Computed values

lanthanum uranium sulfide LaUS2 (R-3m, No. 166) / r2SCAN meta-GGA / volume 24 Å³ per atom
hafnium telluride HfTe5 (Cmcm, No. 63) / r²SCAN+rVV10 / volume 34 Å³ per atom; vs expt.: volume = 32.95 Å³/atom (diffraction)
AgIn26As26I (F-43m, No. 216) / HSEsol / volume 28 Å³ per atom
intermetallic Mn2FeGaAl2 (Amm2, No. 38) / r2SCAN meta-GGA / volume 14 Å³ per atom